Calculated properties

Task: estimate the r²SCAN result for Cd2SnSe4 [I-4].
Answer: ΔH_f -0.6 eV per atom

Task: estimate the r2SCAN+rVV10 result for a Pb-on-Al substitution (next to 4 P) in Al₄P₃As [Pmm2] (site fraction 1/16).
Answer: net spin magnetisation per cell 0.958 μ_B and maximum local spin moment 0.112 μ_B

Task: estimate the LDA result for Ga₅N₂P₃ [Imm2].
Answer: theoretical E_gap 0.0 eV

Q: What does HSE06 give for neutral H in an interstitial position in HfPtGe [P31m] (supercell size: 27 atoms)?
A: The electronic DOS in a window of about ±0.4 eV centered on the Fermi energy is 0.223 states/eV per atom.

Q: What does LDA give for U₂N₂Te [I4/mmm]?
A: The electronic DOS in a window of about ±0.4 eV centered on the Fermi energy is 1.829 states/eV per atom, the spin polarization near the Fermi level is 81.16 % and the maximum local spin moment is 1.456 μ_B.

Q: What does PBEsol give for Pd₃Sb₂ [Ibam]?
A: The bulk modulus B_0 is 127 GPa.

Q: What does mBEEF give for a neutral Te vacancy (next to 4 Cd) in Mg2Cd2ZnTe5 [I-4m2] (50-atom cell)?
A: The theoretical largest energy gap near the Fermi level is 1.849 eV and the theoretical energy gap between occupied and unoccupied states is 1.849 eV.

Experimentally, V (bcc, Im-3m) has a mean surface energy of 2.5 J/m².
Task: estimate the MEAM (force field) result for the (001) surface of V [Pm-3n] (11.2 Å film).
Answer: surface energy per unit area 2.4 J/m2

Q: What does HSE06 give for a neutral Cd vacancy defect in CdZnO₂ [I-42d] (supercell size: 32 atoms)?
A: The theoretical energy gap between occupied and unoccupied states is 1.059 eV, the net spin magnetisation per cell is 2 μ_B and the maximum local spin moment is 0.419 μ_B.

Q: What does HSE06 give for a neutral Ir-on-B antisite defect in Ir₃B₂ [Fdd2] (30-atom supercell, Ir-rich conditions) (remark: doubtful: it includes the strain energy of another functional's geometry)?
A: The defect formation enthalpy ΔH_f is 4.2 eV.

Task: estimate the SevenNet-l3i5 (machine-learned potential) result for the (001) facet of silver orthosilicate (Ag₄SiO₄) [P4₂/n] (7.0 Å thick film).
Answer: surface energy per unit area 0.6 J/m2

Task: estimate the r2SCAN+D3(BJ) result for Ni₁₀Si₂Se₃S [Amm2].
Answer: average bond length from S to its 4 closest atoms 2.185 angstrom

In the lab, Pb2BiAuS3Te2 (Pmmn) shows a = 4.1, b = 12.372, c = 9.344 Å (293 K, diffraction, on the paper's own axes).
Task: estimate the r2SCAN+rVV10 result for Pb₂BiAuS₃Te₂ [Pmmn].
Answer: unit-cell edge length a 4.083 angstrom, lattice constant b 12.38 angstrom and c-axis length 9.440 angstrom

Q: What does r2SCAN+SOC give for the (001) surface of SrIrIn2 [Cmcm] (8.0 Å film)?
A: The electronic DOS in a window of about ±0.2 eV centered on the Fermi energy is 0.521 states/eV per atom.

Q: What does LDA give for Ag substituting for Cu in MgCu2SiSe4 [Pmn21] (1 in 8)?
A: The theoretical largest energy gap near the Fermi level is 0.631 eV and the theoretical energy gap between occupied and unoccupied states is 0.631 eV.

Q: What does HSE06 give for Sr₂CaPt₆PdB₂ [C2/m]?
A: The electronic DOS in a window of about ±0.4 eV centered on the Fermi energy is 0.174 states/eV per atom.

Task: estimate the PET-OMAD-S (machine-learned potential) result for Hf₄CuZn₃ [P4/mmm] (remark: without LO-TO splitting).
Answer: maximum zone-center phonon frequency (no LO-TO splitting) 173 cm-1

Task: estimate the r²SCAN result for a S-on-P substitution (site 1 of 2) in YPSe [Cm] (site fraction 1/10).
Answer: unit-cell edge length a 5.542 angstrom, lattice constant b 17.28 angstrom, c-axis length 3.852 angstrom, average of the 2 shortest interatomic distances from the doping site 2.517 angstrom and relative change in volume per atom 1.761 %

Q: What does r²SCAN give for Be substituting for Ni in B20 NiSi [P213] (1 in 16)?
A: The substitution energy E_sub is 2.3 eV.

Task: estimate the HSE06 result for a Co-on-Ta substitution in ditantalum silicide (Ta₂Si) [I4/mcm] (site fraction 1/16).
Answer: electronic DOS in a window of about ±0.4 eV centered on the Fermi energy 0.433 states/eV per atom

Q: What does LDA give for a B-on-Zn substitution in cubic zinc peroxide (site fraction 1/8)?
A: The net spin magnetisation per cell is 0.999 μ_B and the maximum local spin moment is 0.334 μ_B.

Q: What does HSE06 give for a Hf-on-Lu substitution in lutetium titanate (Lu₂Ti₂O₇) [C2/m] (site fraction 1/6)?
A: The theoretical largest energy gap near the Fermi level is 4.094 eV, the theoretical energy gap between occupied and unoccupied states is 0.913 eV, the net spin magnetisation per cell is 1 μ_B and the maximum local spin moment is 0.327 μ_B.

Q: What does PBEsol give for Ta₄Nb₅(10-10) surface [P-3m1] (8.0 Å thick film)?
A: The theoretical E_gap is 0.0 eV.

Task: estimate the r²SCAN result for Ta₃PdPt₂ [P4/mmm].
Answer: electronic DOS in a window of about ±0.4 eV centered on the Fermi energy 0.580 states/eV per atom, Voigt–Reuss–Hill shear modulus 112.1 GPa, Hill-averaged Young's modulus 292.7 GPa, elastic stiffness constant C11 470.8 GPa, elastic stiffness constant C12 101.7 GPa and elastic stiffness constant C13 172.6 GPa